Calculated properties

Compound	Space group	Case	Theory	Calculated bandgap energy [eV]	experimental value
HfSc$_2$Ca$_3$As$_6$	C2/m	(010)-oriented surface, 17.7 Å thick film	DFT-r2SCAN	0.00	-
pyrite PdN$_2$	Pa$\bar{3}$	-	HISS	0.26	-
InYSe$_3$	R3m	2D sheet, layer count 1	DFT (LDA)	0.25	-
LaOBr	P4/nmm	-	DFT-r2SCAN	4.33	band gap 5.35 eV (powder, diffuse reflectance)
InTi$_5$	Cmmm	-	HSE12s	0.00	-
Cd$_2$ZnMgLi$_4$As$_4$	I$\bar{4}$2m	-	HSEsol	1.34	-
PtTaS$_2$Se$_2$	Cm	2D sheet, 4 layers thick	rev-vdW-DF2	0.00	-
Al$_2$GaPAs$_2$	Immm	-	DFT-PBEsol	0.00	-
Y$_2$SSeH$_2$	P$\bar{3}$m1	(11$\bar{2}$0)-oriented surface, 9.4 Å thick film	DFT-HSE06	2.83	-
IrLaGe	P2$_1$3	(001)-oriented surface, 6.5 Å thick film	MS-PBEl	0.00	bulk IrLaGe (tI12 (LaPtSi), I41md): band gap 0 eV (a metal, no gap)
Co$_4$RuNi$_3$Si$_3$Ge	Pm	-	DFT-HSE06	0.00	-
KCs$_2$I$_3$	P$\bar{3}$m1	(11$\bar{2}$0)-oriented surface, 5.2 Å thick film	HSE12s	4.65	-